Simulation summary

tetragonal Al₅Co₂Ni₂Pt [P4mm] was studied in GGA-PBEsol, where its average volume per atom equals 12 Å³ per atom.

tetragonal ordered Hg₀.₄Zn₀.₆Te [I-4m2] (-3% (001) biaxial strain) was studied in r2SCAN meta-GGA, where its average volume per atom equals 30 Å³ per atom.

VMo3SSe7 [Pm] was studied in rev-vdW-DF2, where its average volume per atom equals 20 Å³ per atom.

hexagonal plutonium monoantimonide [P6₃/mmc] was studied in TM, where its average volume per atom equals 30 Å³ per atom. In experiments on PuSb (Fm-3m), the volume is 30.15 Å³/atom (diffraction).